With optB88-vdW, we obtain for hexagonal HfZr3AlN3 (space group P-6m2) a calculated band gap of 0.00 eV.
With PW91, we obtain for orthorhombic ZrWCu6 (space group Pmm2) a calculated band gap of 0.00 eV.
Calculations on Ga3AlN4 (space group Cmmm) (on the lattice of Sc3AlN4) with DFT-r2SCAN yield a calculated band gap of 0.36 eV. Experimentally, Ga3AlN4 (alloy, P63mc) has a band gap of 3.95 eV (film, 106 nm, 300 K, spectroscopic ellipsometry).
Calculations on tetragonal NbFeCo3Cu3 (space group P-4m2) (under uniaxial strain of -2.4% in the [001] direction) with DFT-PBEsol yield a calculated band gap of 0.00 eV.
Calculations on rhombohedral TlFeO3 (space group R-3c) with DFT (LDA) yield a calculated band gap of 0.00 eV.
Calculations on tetragonal B2PN (space group P-4m2) ((001) biaxial strain, ε = -1.6%) with DFT-HSE06 yield a calculated band gap of 1.39 eV.
With DFT-PBEsol, we obtain for tetragonal Mn3PtN (space group P-4m2) ((001) biaxial strain, ε = -2.4%) a calculated band gap of 0.00 eV.
With revPBE, we obtain for ZrTa2TiSi4 (space group Pmmm) (at 6 GPa) a calculated band gap of 0.00 eV.
Calculations on rhombohedral ordered Cd0.5Hg0.5Te (space group R3m) (under uniaxial strain of +4.5% in the [0001] direction) with DFT-PBE yield a calculated band gap of 0.00 eV.
With GW (G0W0 from PBE), we obtain for elpasolite Cs2NaLaCl6 (space group Fm-3m) a calculated band gap of 7.75 eV.
With revPBE, we obtain for MgSiNSb (space group P3m1) (+1% uniaxial strain along [0001]) a calculated band gap of 0.22 eV.
With DFT-PBE, we obtain for 4H-ZnS ((0001) biaxial strain, ε = -1.6%) a calculated band gap of 2.06 eV. Experiment gives unstrained ZnS (4H, P63mc) a band gap of 3.85 eV.